First-principles data

Within PET-OMat-S (machine-learned potential), HfZrH2 (space group Pmm2, orthorhombic) is found to have a lowest q = 0 optical phonon frequency ν_opt (minus sign if imaginary) of 44.25 cm^-1.

Within DFT-PBEsol, AuCu3-type Pb3La (ε_biax = +2% in the (001) plane, all other strains zero) (remark: doubtful) is found to have a mean magnitude of the group velocity on the Fermi surface of 5.078 10⁵ m/s.

Within MACE-MPA-0+D3(BJ) (machine-learned potential), Zr3GeO8 (space group Amm2) is found to have a ΔE_f of -3.04 eV atom⁻¹.

BiAgLi2 (space group P4/mmm, tetragonal) (P4/mmm ordering, 33% unlike pairs) was studied in PET-OMAD-S (machine-learned potential), where its average volume per atom equals 18.6 Å3/atom. When BiAgLi2 (F-43m) is measured, the volume is 19.10 Å³/atom (diffraction).

SnTiS2Se2 (space group P3m1, trigonal) was studied in PET-OMat-S+D3(BJ) (machine-learned potential) (remark: without LO-TO splitting), where its highest optical phonon frequency at Γ equals 338 cm^-1.

Within DFT (r2SCAN), W2VTiN2 (space group C222_1, orthorhombic) ((001)-plane biaxial strain: -3%) is found to have a density of states N(E) averaged over approximately E_F ± 0.4 eV of 0.387 states/eV per atom, an energy difference ΔE with respect to the unstrained lattice of 39.91 meV atom⁻¹ and an average in-plane normal stress (+ tensile, − compressive) of -19.01 GPa.

KLaHf2O6 (space group Fm-3m) (at 6 GPa) was studied in r2SCAN+D3(BJ), where its average volume per atom equals 13.4 Å3/atom.

Within DFT-PBE, rock-salt YAs (space group Fm-3m) is found to have a ΔE_f of -1.57 eV atom⁻¹. In experiments on it, the formation enthalpy is -77.4 kcal/mol, or -1.68 eV/atom (NaCl structure).

fluorite-type SnO2 (space group Fm-3m) was studied in MACE-MPA-0 (machine-learned potential), where its average volume per atom equals 11.0 Å3/atom. As measured, SnO2 (P42/mnm) has a volume of 11.92 Å³/atom (diffraction).

Within DFT-PBEsol, Ag6AlSn (space group Pmm2) is found to have a density of states N(E) averaged over approximately E_F ± 0.2 eV of 0.287 states/eV per atom.

Within DFT (LDA), Mg2SnPCl3 (space group P4/mmm) is found to have a calculated band gap of 0.00 eV.

Within DFT-PBEsol, TiCdPAs (space group R3m, rhombohedral) ((0001)-plane biaxial strain: +1%) is found to have a cell length a of 4.239 Å, a unit cell dimension c of 18.64 Å, a mass density of 4.572 g/cm3, an average nearest-neighbour interatomic distance of 2.395 Å, a minimum first-shell coordination distance d_min of As of 2.517 Å and a longest As–neighbour distance in the first coordination sphere of 2.724 Å.